{"compound": "BeCd3Te4", "space_group": "I-42m, #121", "system": "(110)-oriented surface", "method": "r2SCAN+rVV10", "electron affinity Eea calculated with a semilocal XC functional [eV]": 3.65, "semilocal IP [eV]": 5.47}
{"compound": "CuAsO4", "space_group": "C2/c", "system": "pH: 7", "method": "a Pourbaix diagram (r2SCAN, with tabulated energies of ions and oxides)", "energy above the Pourbaix hull at pH = 7 and E = 1.23 V [eV per atom]": 0.15, "proportion of atoms other than O and H forming aqueous or gaseous species at 1.23 V and pH 7 [%]": 50, "volume of oxygen-bearing solid decomposition products relative to the original volume at 1.23 V and pH 7": 0.3}
{"compound": "Hf6N5", "space_group": "C2/m", "method": "DFT-PBEsol", "volumetric mass density [g/cc]": 13.88, "E_hull (compound itself excluded from the hull) [meV atom⁻¹]": 4, "DOS at the Fermi level [per eV per atom]": 0.35}
{"compound": "Mg16N24Ta7V", "space_group": "Pm, #6", "system": "non-spin-polarized", "method": "r2SCANh", "ΔHf [eV per atom]": -1.3}